Heusler MnCo2Si in Fm-3m, +1.2% biaxial strain in the (001) plane by PET-OMat-S (machine-learned potential) -> volume per atom 11.3 Å^3/atom; vs observed: unstrained MnCo2Si (Fm-3m): volume 11.09 Å³/atom (diffraction)
ordered HgS0.5Se0.5 in R3m, 12% unlike-species pairs, R3m ordering by r2SCAN -> volume per atom 27.9 Å^3/atom
CuPt2Si in Fmmm by r2SCAN -> ρ_calc 14.63 g/cc, mean NN distance 2.488 Å, a-axis length 7.246 Å, b lattice parameter 7.532 Å, c lattice constant 8.014 Å, average Cu-site bond length (2 nearest neighbors) 2.453 Å
InAgAuCo in I-4m2 by r²SCAN+rVV10 -> volume per atom 16.8 Å^3/atom
wurtzite BeSe in P6_3mc by PBEsol -> volume per atom 16.9 Å^3/atom
Mo2W2SeTe7 in P3m1, uniaxially strained by +1% along [1-100] by HSE06 -> conduction-band effective mass 0.63 m0
TiHfCd2O6 in R3, uniaxially strained by -1.5% along [0001] by r2SCAN -> conduction-band effective mass 1.08 m0
SeO2 in P21 by HSE06+D3(BJ) -> calculated bandgap 4.19 eV
CO2 in R-3c, under 0.5 GPa by LDA -> conduction-band effective mass 0.73 m0
Sb2S2Te in I4/mmm by r²SCAN-L -> E_f -0.03 eV/atom
low-cristobalite AlPO4 in C222_1 by r2SCAN -> E_f -2.92 eV/atom; vs observed: AlPO4 (berlinite, P3121): formation enthalpy -1733.4 kJ/mol, or -2.9942 eV/atom (298.15 K)
HfCrNb2C4 in C2/m, spins alternating (001) planes by r2SCAN -> density of electronic states g(E) within roughly 0.4 eV on either side of the Fermi level 0.315 states/eV per atom, max. atomic spin moment ms 2.394 μB
ordered Si1.5Ge0.5C in Cmc2_1, uniaxially strained by +1% along [100] by GLLB-SC -> reciprocal of the direction-averaged inverse hole effective mass 0.730 m0
Sn6SiO8 in F-43m by SevenNet-0 (machine-learned potential) -> K0 25 GPa
Te3As4 in R-3m, -1.2% biaxial strain in the (0001) plane by r²SCAN+D3(BJ) -> a-axis length 3.938 Å, c lattice constant 39.73 Å, ρ_calc 6.371 g/cc, mean NN distance 2.758 Å, shortest As–X distance (X in the first shell) 2.588 Å, d_max from As to its first coordination shell 2.954 Å
Ni4PtPd2Fe in Pmmm, with the lattice vectors of FeCo2PtNi4 by HSE06 -> magnetization M 0.98 μ_B/atom
Al2Ni4HfSc in P-6m2 by WC -> E_f -0.63 eV/atom
ordered NiSi0.25Ge0.75 in Pm by PBEsol -> calculated bandgap 0.00 eV
HgPb3Te4 in P4/mmm, under 8 GPa by SCAN (remark: doubtful: the average over energy may be far from the value at the Fermi level itself, and can even change the other way) -> density of electronic states g(E) within roughly 0.2 eV on either side of the Fermi level 0.278 states/eV per atom
PtVTe4 in P2/m, with the lattice vectors of TaPtTe4 by rev-vdW-DF2 -> magnetization M 0.26 μ_B/atom
Bi2Ba2O7 in C2/m by MS2 -> onset energy of strong light absorption (abs. coeff. 10/μm) 2.102 eV, reflectance R at λ = 589 nm 21.92 %, refractive index at 589 nm 2.664, extinction coefficient at 589 nm 0.472, refractive index at 193 nm 1.836, extinction coefficient at 193 nm 0.336
C14H12O8S4 in P-1, uniaxially strained by +3.6% along [100] by r²SCAN+D3(BJ) -> energy difference ΔE with respect to the unstrained lattice 0.520 meV per atom, applied uniaxial stress (σ > 0 for tension) 0.431 GPa
La4SbTe3 in Cmmm by r2SCAN -> ρ_calc 6.373 g/cc, mean NN distance 3.234 Å, a-axis length 9.209 Å, b lattice parameter 13.03 Å, c lattice constant 4.606 Å, average Sb-site bond length (6 nearest neighbors) 3.214 Å
BaCsH3 in Pm-3m by r2SCAN -> E_f -0.40 eV/atom
Ca5MgTe5S in Cm, -0.75% biaxial strain in the (100) plane by r2SCAN -> volume per atom 29.8 Å^3/atom
ScGa2AlN4 in I-4 by LDA (remark: doubtful: it includes the strain energy of another functional's geometry) -> E_f -1.19 eV/atom
Ru3Te2 in R32 by HSE06 -> density of electronic states g(E) within roughly 0.2 eV on either side of the Fermi level 0.585 states/eV per atom
Al2AuLiSe4 in I-42m by BLYP -> calculated direct gap Eg,dir 1.112 eV
Fr2KScCl6 in Fm-3m, on the lattice of Fr2KAlCl6 by r2SCAN -> calculated direct gap Eg,dir 4.647 eV
Ba2CaTe3 in P-3m1 by vdW-DF-cx -> E_f -1.88 eV/atom
Hf3Pd2Al3 in P-62m, -3% uniaxial strain along [1-100] by HSE06 -> volume per atom 18.2 Å^3/atom
In4AuPdLa12 in P-62m by HSE06 -> volume per atom 32.4 Å^3/atom